DFT results

Calculations on UTlO3Cl in #11 with r2SCAN yield a modulus of rigidity of 14 GPa and an elastic modulus of 37 GPa.
Calculations on Ir2CrMnO5F3 in #31 with r2SCAN+U yield a modulus of rigidity of 71 GPa and an elastic modulus of 189 GPa.
Calculations on TiCrSi in P-62m with r2SCAN yield a modulus of rigidity of 102 GPa and an elastic modulus of 247 GPa.
With r2SCAN, we obtain for MgYbGe in #189 a modulus of rigidity of 47 GPa and an elastic modulus of 111 GPa.
Calculations on RuGdB4 in #65 with r2SCAN yield a modulus of rigidity of 189.5 GPa and an elastic modulus of 444 GPa.
Calculations on AuNaS in #138 with r2SCAN+rVV10 yield a modulus of rigidity of 11 GPa and an elastic modulus of 31 GPa.
With r2SCAN, we obtain for IrInS3 in #33 a modulus of rigidity of 63 GPa and an elastic modulus of 162 GPa.
With r2SCAN, we obtain for NbBC in #63 a modulus of rigidity of 204 GPa and an elastic modulus of 496 GPa.
Calculations on AlPt3 in #221 with r2SCAN yield a modulus of rigidity of 101 GPa and an elastic modulus of 266 GPa.
Calculations on ZrCuSiAs-type ZnLaAsO with r2SCAN+rVV10 yield a modulus of rigidity of 45 GPa and an elastic modulus of 113 GPa.
With r2SCAN+U, we obtain for CrAl3O6 in #146 a modulus of rigidity of 152.2 GPa and an elastic modulus of 379 GPa.
Calculations on ZnMo2N in #186 with r2SCAN yield a modulus of rigidity of 94 GPa and an elastic modulus of 245 GPa.
With r2SCAN, we obtain for W2VTaB6 in #109 a modulus of rigidity of 225 GPa and an elastic modulus of 551 GPa.
With r2SCAN, we obtain for GdCuSn in P63mc a modulus of rigidity of 54 GPa and an elastic modulus of 133 GPa.
Calculations on VAlBe2O6 in #2 with r2SCAN+U yield a modulus of rigidity of 116 GPa and an elastic modulus of 289 GPa.
Calculations on U3Rb2O9 in #47 with r2SCAN yield a modulus of rigidity of 49 GPa and an elastic modulus of 131 GPa.
Calculations on beta-pentalithium aluminate with PBE yield a modulus of rigidity of 51 GPa and an elastic modulus of 127 GPa.
Calculations on Hg2TlRbBr6 in #11 with r2SCAN+rVV10 yield a modulus of rigidity of 7 GPa and an elastic modulus of 19 GPa.
Calculations on HgPbF6 in #38 with r2SCAN yield a modulus of rigidity of 26 GPa and an elastic modulus of 70 GPa.
Calculations on Al2Ni3V in #164 with r2SCAN yield a modulus of rigidity of 84 GPa and an elastic modulus of 221 GPa.
With r2SCAN+rVV10, we obtain for Ga2AuLa in #63 (spin polarization neglected) a modulus of rigidity of 45.7 GPa and an elastic modulus of 118 GPa.
Calculations on DyRu2B2 in Fddd with PBE yield a modulus of rigidity of 54 GPa and an elastic modulus of 147 GPa.
Calculations on Lu3Ru9Be2B4 in P6/mmm with r2SCAN yield a modulus of rigidity of 66.8 GPa and an elastic modulus of 181 GPa.
Calculations on Ti3NTe in #63 with r2SCAN yield a modulus of rigidity of 65 GPa and an elastic modulus of 168 GPa.
Calculations on AlTaTiC in #164 with r2SCAN yield a modulus of rigidity of 128.6 GPa and an elastic modulus of 310 GPa.
With r2SCAN, we obtain for IrOsMo in #11 a modulus of rigidity of 215 GPa and an elastic modulus of 539 GPa.
With r2SCAN, we obtain for IrSrSi in #129 a modulus of rigidity of 36 GPa and an elastic modulus of 85 GPa.
With r2SCAN, we obtain for GaMn2VTi in #107 a modulus of rigidity of 63.4 GPa and an elastic modulus of 156 GPa.
Calculations on Be6Ni2CoFe in #123 with r2SCAN yield a modulus of rigidity of 121 GPa and an elastic modulus of 293 GPa.
Calculations on Ni2Mg3Tb2 in #65 with PBE yield a modulus of rigidity of 21 GPa and an elastic modulus of 55 GPa.
Calculations on omega-phase titanium with r2SCAN yield a modulus of rigidity of 70 GPa and an elastic modulus of 177 GPa. As measured, Ti (P6/mmm) has a shear modulus of 60 GPa (polycrystal, resonant ultrasound) and a Young's modulus of 152 GPa (polycrystal, resonant ultrasound).
Calculations on NiHfB2 in #62 with r2SCAN yield a modulus of rigidity of 177.8 GPa and an elastic modulus of 429 GPa.